An isolated sheet of 1T-SnSe2 (#164) (layer count 4) was studied in DFT-LDA, where its ionization potential (IP) equals 6.1 eV.
Within MS2, the (11-20) rhombohedral Al5PAs4 surface (#160) (slab thickness = 6.0 Å) is found to have an ionization potential (IP) of 5.6 eV.
Within HSE06 hybrid DFT, the (110) cubic CdTe surface (slab thickness = 7.0 Å) is found to have an ionization potential (IP) of 5.8 eV. Experimentally, it has an ionisation energy of 5.8 eV ((110) face).
A neutral vacant tellurium site (next to 2 Bi and 1 Sb) in a sheet of Bi2Sb2SeTe5 (20-atom host supercell) was studied in DFT-LDA (remark: doubtful), where its ionization potential (IP) equals 5.0 eV.
the (11-20) trigonal Li2ClBr surface (#156) (slab thickness = 16.0 Å) was studied in HSE06 hybrid DFT, where its ionization potential (IP) equals 8.1 eV.
Within HSE03, the (100) orthorhombic In3AsSb2 surface (#44) (slab thickness = 9.2 Å) is found to have an ionization potential (IP) of 5.0 eV.
A sheet of InSbSeTe2 (R3m) (1 layer) was studied in PBE+D3(BJ) (remark: doubtful), where its ionization potential (IP) equals 5.3 eV.
Within DFT (PBEsol), the (001) monoclinic GaAlO3 surface (#12) (slab thickness = 5.6 Å) is found to have an ionization potential (IP) of 6.7 eV.
A thin (11-20)-oriented layer of LaCuO2 (thickness ≈ 8 Å, Y substituted for the outermost La) was studied in HSEsol, where its ionization potential (IP) equals 5.6 eV.
the (11-20) trigonal MgCd2Te3 surface (#156) (slab thickness = 7.0 Å) was studied in DFT (PBE), where its ionization potential (IP) equals 5.4 eV.
Within DFT (PBE), the (11-20) trigonal Zn2SeS surface (#156) (slab thickness = 9.7 Å) is found to have an ionization potential (IP) of 5.8 eV.
Within DFT (PBEsol), the (010) monoclinic Ga4AsSb3 surface (#8) (slab thickness = 10.6 Å) is found to have an ionization potential (IP) of 4.6 eV.
the (100) tetragonal LiBGeO4 surface (#82) (slab thickness = 4.6 Å) was studied in RPBE, where its ionization potential (IP) equals 6.8 eV.
Within DFT (PBEsol), the (11-20) ferroelectric LiNbO3 surface (slab thickness = 10.3 Å) is found to have an ionization potential (IP) of 7.0 eV.
the (100) tetragonal SnSiO4 surface (#113) (slab thickness = 4.4 Å) was studied in DFT-LDA, where its ionization potential (IP) equals 8.3 eV.
the (100) orthorhombic ZrO2 surface (#29) (slab thickness = 10.5 Å) was studied in HSE06 hybrid DFT, where its ionization potential (IP) equals 8.3 eV.
Within HSE06@PBE, the (110) tetragonal MgZnO2 surface (#123) (slab thickness = 10.6 Å) is found to have an ionization potential (IP) of 5.9 eV.
the (010) monoclinic SnGe2Te3 surface (#8) (slab thickness = 8.6 Å) was studied in HSE06@PBE, where its ionization potential (IP) equals 4.9 eV.
the (110) zinc blende GaP surface (#216) (slab thickness = 7.7 Å) was studied in PBE+D4, where its ionization potential (IP) equals 5.4 eV. Experimentally, it has an ionisation energy of 6.01 eV ((110) face).
The (11-20) surface of In3P2Sb (P3m1) (6.5 Å film) was studied in DFT-LDA, where its ionization potential (IP) equals 5.1 eV.
Within DFT (PBEsol), the (010) monoclinic SnGeSTe surface (#8) (slab thickness = 6.3 Å) is found to have an ionization potential (IP) of 4.7 eV.
Within DFT (PBEsol), the (11-20) trigonal HgZnS2 surface (#156) (slab thickness = 3.9 Å) is found to have an ionization potential (IP) of 6.1 eV.
The (11-20) surface of Al3P2As (P3m1) (5.9 Å film) was studied in PBE+D3(BJ), where its ionization potential (IP) equals 5.5 eV.
the (11-20) trigonal ScInN2 surface (#156) (slab thickness = 7.1 Å) was studied in DFT (PBE), where its ionization potential (IP) equals 4.6 eV.